Simulation summary

[r2SCAN] Zn6Au2Cu3 (Imm2): ΔE_f = -0.10 eV atom⁻¹
[r2SCAN] LaAu2InSi (P4/nmm): ΔE_f = -0.74 eV atom⁻¹
[r2SCAN] Ga3Sc5 (C2/m): ΔE_f = -0.60 eV atom⁻¹; vs expt.: Ga3Sc5 (P63/mcm): formation enthalpy -475 kJ/mol (give or take 0.021, by high-temperature direct synthesis calorimetry)
[r2SCAN] GaPbIO6 (P312): ΔE_f = -1.08 eV atom⁻¹